{"formula": "Hf2ZrC3 (10-10) surface", "sg": "P-3m1", "case": "slab thickness = 8.5 Å", "xc": "DFT-PBE", "density of states within about 0.2 eV of the Fermi level [states/eV per atom]": 0.643}
{"formula": "Cd2Zn3SeTe4", "sg": "Cm", "xc": "DFT (LDA)", "theoretical widest gap near the Fermi level [eV]": 0.471, "theoretical gap between filled and empty levels [eV]": 0.471}
{"formula": "MgSnZn8O10", "sg": "P-4", "xc": "mBJ", "mean electron effective mass [m_e]": 0.57}
{"formula": "ordered PdGe0.5Si0.5 (100) surface", "sg": "Pmn2_1", "case": "slab thickness = 7.0 Å", "xc": "DFT-PBE", "work function [eV]": 4.53}
{"formula": "hexagonal La2O2S (11-20) surface", "case": "slab thickness = 6.1 Å", "xc": "DFT-PBE", "ionization energy [eV]": 4.00}
{"formula": "WMoSe4", "sg": "P-6m2", "case": "Ta substituting for Mo, 1 in 4", "experimental value": "Mo0.5W0.5Se2 (monolayer, P63/mmc): optical gap 1.63 eV (monolayer, 12 K, photoluminescence)", "xc": "GFN1-xTB (tight binding)", "theoretical widest gap near the Fermi level [eV]": 1.074, "theoretical gap between filled and empty levels [eV]": 0.000}
{"formula": "HfTiSi2", "sg": "P21/m", "case": "(010) surface, 5.5 Å film", "xc": "DFT-PBE", "work function [eV]": 3.74}
{"formula": "GeC", "sg": "P6_3/mmc", "case": "2D sheet, 1L", "xc": "DFT (LDA)", "cleavage energy [J/m2]": 0.21}
{"formula": "Ca2In (010) surface", "sg": "Pnma", "case": "slab thickness = 10.6 Å", "xc": "WC", "remark": "doubtful", "density of states within about 0.2 eV of the Fermi level [states/eV per atom]": 0.859}
{"formula": "CdHgSSe", "sg": "R3m", "case": "(11-20) surface, 6.5 Å film", "xc": "DFT-PBE", "surface energy [J/m2]": 0.24}
{"formula": "ordered PdTe0.75Se0.25S", "sg": "P1", "xc": "PET-OMAD-S+D3(BJ) (machine-learned potential)", "remark": "doubtful: it relaxed to a cell whose proportions differ from the given one's by over 8%", "bulk modulus [GPa]": 58}
{"formula": "MgSn2GeO4", "sg": "Pm", "case": "2D sheet, 1L", "xc": "r2SCAN+rVV10", "remark": "doubtful", "ionization energy [eV]": 4.82}